First-principles data

| Formula | Symmetry | Case | Method | Remark | Atomic volume [Å³ per atom] | experiment |
|---|---|---|---|---|---|---|
| SnO | Pnma | - | LDA | doubtful: it relaxed to a cell whose proportions differ from the given one's by over 8% | 16.7 | SnO (P4/nmm): volume = 17.48 Å³/atom (diffraction) |
| tetragonal La3O4At | P4/mmm | - | PBEsol | - | 20.6 | - |
| Ti6CoGa2 | P-62m | - | HSE06 | - | 15.7 | - |
| trigonal HfSnPtS6 | P-31m | - | rev-vdW-DF2 | - | 21.8 | - |
| Ag8Al | I4/mmm | - | EAM (force field) | - | 17.0 | - |
| W | Pm-3n | - | MS1 | - | 15.9 | volume = 16.42 Å³/atom (diffraction) |
| orthorhombic NiCuAl2 | Imm2 | (001)-plane biaxial strain: +2% | EAM (force field) | doubtful: it relaxed to a cell whose proportions differ from the given one's by over 8% | 14.3 | - |
| trigonal Ga2Zn2O5 | P-3m1 | - | r²SCAN+rVV10 | - | 10.2 | - |
| hexagonal Ti4PbSiC2 | P-6m2 | - | r²SCAN+SOC | - | 14.2 | - |
| TaMo2B2 | P4/mbm | +0.8% biaxial strain in the (001) plane | PBEsol | - | 11.7 | - |
| α-O | C2/m | -4.5% biaxial strain in the (100) plane | rVV10 | - | 16.5 | - |
| Pd8Sn2Bi | C2/m | - | PET-OMAD-S (machine-learned potential) | - | 16.5 | - |